crystal; symmetry; theory; remark; result; experiment
zinc-blende AlSb; -; PBE+D3; without LO-TO splitting; highest zone-center phonon 316 cm-1; highest zone-centre phonon = 319 cm⁻¹ (infrared reststrahlen reflectivity)
Rb2AgVS4; Fddd; rVV10; -; formation energy -1.0 eV/atom; -